* TaTiRu2 in P4/mmm, +3% biaxial strain in the (100) plane, other dimensions held: PBEsol DOS within ~0.2 eV of EF 0.871 states/eV per atom, strain energy 42.35 meV atom⁻¹, average in-plane stress (tensile positive) 14.69 GPa
* BaCaHf2O6 in P4/mmm: PBE (remark: doubtful) direction-averaged hole mass mh (harmonic mean) 1.205 m_e
* layered perovskite MoSr2O4, +1.5% biaxial strain in the (001) plane: vdW-DF DOS within ~0.2 eV of EF 0.437 states/eV per atom
* Pb3S2Te in I4/mmm, -1.5% uniaxial strain along [001]: LDA strain energy 3.061 meV atom⁻¹, uniaxial stress (tension positive) -2.412 GPa
* MoWS3Te in P3m1, +2% biaxial strain in the (0001) plane: PET-OMat-S+D3(BJ) (machine-learned potential) mean atomic volume 19.6 Å³ per atom
* Mn2SSe in P3m1: HSE06 maximum local spin moment 4.523 μ_B
* Ti2LaKO6 in Pmm2: HSE06 computed bandgap 3.35 eV
* Bi2O2Se in I4/mmm, +1.2% biaxial strain in the (110) plane: PBEsol strain along the (110) plane normal -0.677 %
* PdCo8Fe3 in P2/m, +2% biaxial strain in the (010) plane, other dimensions held: PET-OMat-S (machine-learned potential) strain energy 10.55 meV atom⁻¹, average in-plane stress (tensile positive) 7.062 GPa
* w-InN: PBE (remark: without LO-TO splitting) top zone-centre optical mode 545 cm-1 [experimental value: InN (F-43m): highest zone-centre phonon 457 cm⁻¹ (film, Raman scattering)]
* TiMnO3-II, at 8 GPa: PBEsol (remark: doubtful) CBM effective mass 2.02 m_e
* Fe2CdSr3O6 in C2/m, +1.6% biaxial strain in the (100) plane: PBEsol computed bandgap 0.00 eV